1. MgZn3O4 in Cm: PBE+D3(BJ) computed smallest direct gap 1.368 eV; vs measured: Mg0.25Zn0.75O (alloy, wurtzite, P63mc): band gap = 3.8 eV (film, 300 K, optical absorption)
2. Si3GeSn2 in Imm2, (001) in-plane biaxial strain of +1%: GFN1-xTB (tight binding) energy relative to the unstrained cell 1.319 meV/atom, mean in-plane stress, positive in tension 0.823 GPa